Calculated properties

ordered Cd₀.₅Zn₀.₅Se₀.₅S₀.₅ (I2₁2₁2₁) by Boltzmann equation in the hybrid HSE06 => wave-like tunneling fraction of κ_L at 300 K from the Boltzmann transport equation with HSE06 1.02 %, lattice thermal conductivity anisotropy ratio κ_max/κ_min at 300 K (BTE, HSE06) 1.15, lattice contribution to the thermal conductivity at 300 K, minimized over direction (Boltzmann equation, HSE06 hybrid functional) 7.37 W/(m·K), HSE06-BTE average phonon linewidth normalized by frequency at 300 K 1.47 %, orientation-averaged phonon thermal conductivity at 300 K calculated with the HSE06 hybrid functional 8 W/(m·K)
(221)-oriented HfCrB₄ surface (Cmmm) by r2SCAN meta-GGA => vacuum work function 4.46 eV
FeTiO₃ (P-1) by r2SCAN+U => volume per atom 10.6 Å³/atom; vs measured: FeTiO3 (R-3): volume = 10.53 Å³/atom (diffraction)
ReIr3 (P63/mmc) by r2SCAN meta-GGA => E_form -0.15 eV atom⁻¹
ordered InSb₀.₅As₀.₅ (P-4m2) by r2SCAN+rVV10 (remark: only rough, in a semimetal) => middle principal plasma frequency normalised by the highest 1
ZrReGe (P-62m) by r2SCAN meta-GGA => bulk modulus K 210 GPa
Ni₄V₂O₉ (P-3c1) by r2SCAN+U => E_form -1.74 eV atom⁻¹
SrAu8Bi3 (R3m) by r2SCAN+rVV10 => E_form -0.21 eV atom⁻¹
chalcopyrite BeSnP₂ by r2SCAN+rVV10 => a-axis lattice thermal conductivity at 300 K (r2SCAN, phonon BTE) 36.59 W/(m·K), phonon thermal conductivity along b at 300 K from r²SCAN Boltzmann transport calculations 36.59 W/(m·K), κ_L,c(300 K) from DFT (r2SCAN) + phonon BTE 32.68 W/(m·K), mean free path above which phonons carry half of the heat at 300 K (Boltzmann transport, r²SCAN) 415.6 nm, r2SCAN-BTE orientationally averaged lattice thermal conductivity at 300 K in the isotopically pure limit 41.66 W/(m·K), fractional four-phonon contribution to the inverse lifetime of heat-carrying phonons at 300 K from Boltzmann transport theory at the r2SCAN level 6.5 %
Sc2Mo (Cmcm) by r2SCAN meta-GGA => volume per atom 21.1 Å³/atom
Sr₉Bi₃N₂ (P4/mmm) by r2SCAN+rVV10 => volume per atom 31.1 Å³/atom
CaNb2O4 (Pbcm) by r2SCAN meta-GGA => E_form -2.94 eV atom⁻¹